Simulation summary

With GGA-PBEsol, we obtain for Mg3Zn2O5 (space group R-3m) (+1.6% biaxial strain in the (0001) plane, other dimensions held) a theoretical smallest direct gap of 2.627 eV. With HSE06+D3(BJ), we obtain for rhombohedral Bi2Se3 (space group R-3m) a theoretical smallest direct gap of 0.573 eV. Experiment gives it a band gap of 0.27 eV (tetradymite, 298 K). With r2SCAN meta-GGA, we obtain for RuPtNiSi3 (space group #160) a density of 8.263 g/cm³, a mean distance to the nearest neighbour of 2.329 Å, a lattice constant a of 3.610 Å, a lattice constant c of 23.45 Å and a mean distance from the Ru site to its 8 nearest neighbours of 2.605 Å. Calculations on BaAg4Sb2 (space group #166) with MACE-MPA-0 (machine-learned potential) yield a bulk modulus of 46 GPa. With r²SCAN+D3(BJ), we obtain for ordered HfTe0.75Se0.25 (space group #107) a density of 10.30 g/cm³, a mean distance to the nearest neighbour of 2.840 Å, a lattice constant a of 5.173 Å, a lattice constant c of 14.16 Å, a mean distance from Te to its 5 nearest neighbours of 2.945 Å and a mean distance from Se to its 5 nearest neighbours of 2.773 Å. With MACE-MPA-0 (machine-learned potential), we obtain for Ti5MoCo4 (space group #123) (+1.5% biaxial strain in the (110) plane) a volume of 13.9 Å³ per atom. Calculations on Sc4SbS4 (space group #87) with SevenNet-0 (machine-learned potential) yield a shear modulus (Hill average) of 29.70 GPa, a Young's modulus (Hill average) of 77.47 GPa, an elastic constant C11 of 113.6 GPa, an elastic constant C12 of 35.24 GPa, an elastic constant C13 of 37.06 GPa and an elastic constant C33 of 153.2 GPa. With DFT-LDA, we obtain for AgBiSF2 (space group #63) (remark: doubtful: it relaxed to a cell whose proportions differ from the given one's by over 8%) an electron effective mass of 0.43 electron masses. With HSE06 hybrid DFT, we obtain for NaLa2RbTe4 (space group P2/m) a theoretical smallest direct gap of 2.215 eV. Calculations on orthorhombic ZnGeN2 with B3PW91 yield a theoretical smallest direct gap of 3.562 eV. Measurements on it find a band gap of 3.2 eV. With DFT-LDA, we obtain for Ga3AlP2Sb2 (space group R3m) a lowest optical phonon at the zone centre (negative if imaginary) of 38.99 cm⁻¹. With r2SCAN meta-GGA, we obtain for Hf2TaNbC4 (space group P2/m) an electron-phonon coupling constant λ of 0.615 and an electrons' mean free path at 300 K of 5.474 nm. Calculations on thortveitite-type Mg2P2O7 with HISS yield a volume of 10.6 Å³ per atom. When Mg2P2O7 (C2/m) is measured, the volume is 10.69 Å³/atom (diffraction). Calculations on BaScSn (space group #129) with r2SCAN meta-GGA yield a volume of 34.3 Å³ per atom. Calculations on CaF2 (space group Fm-3m) with GGA-PBEsol yield a volume of 13.3 Å³ per atom. When CaF2 (Fm-3m) is measured, the volume is 13.59 Å³/atom (298 K, diffraction). With PET-OMat-S (machine-learned potential), we obtain for Zr2CoSi2 (space group #12) (-3% uniaxial strain along [100]) a lowest optical phonon at the zone centre (negative if imaginary) of 128.1 cm⁻¹. With AM05, we obtain for Sr2LuAsO6 (space group #12) (remark: doubtful) an electron effective mass of 0.50 electron masses. Calculations on Cu3PS4 (space group #31) (-1.5% biaxial strain in the (010) plane) with GGA-PBEsol (remark: doubtful) yield a static dielectric constant of 11.3. Calculations on Mn5Hg2S6Se (space group #44) with HSE06 hybrid DFT (remark: not the ground state) yield a theoretical band gap of 1.11 eV. Calculations on HfNbC (space group #160) (on the lattice of TiNbC) with GGA-PBEsol yield a resistivity times mean free path, ρλ (in the basal plane) of 10.91 10⁻¹⁶ Ω m² and a resistivity times mean free path, ρλ (along c) of 8.352 10⁻¹⁶ Ω m². With TPSS, we obtain for Co2HfV (space group #123) (remark: doubtful: it includes the strain energy of another functional's geometry) an energy of mixing from CoV and CoHf in the Pm-3m structure of 66.01 meV/atom. Calculations on La7Al (space group #225) (on the lattice of La7In) with mBEEF yield a density of states within about 0.2 eV of the Fermi level of 1.313 states/eV per atom. With HSE06 hybrid DFT, we obtain for LaSe2 (space group #28) a theoretical band gap of 0.65 eV. As measured, LaSe2 (P21/c) has a band gap of 1.06 eV (film, optical transmission). With r2SCAN meta-GGA, we obtain for VRhSb (space group #216) (remark: without LO-TO splitting) a highest zone-center phonon of 214 cm⁻¹.